Benchmark for Ce2CdO2Se2 (P42/nmc)

### Volume
| source | value | notes |
|---|---|---|
| r2SCAN | 21.61 Å³/atom | calculated |
| lab | 21.54 Å³/atom | 293 K, diffraction |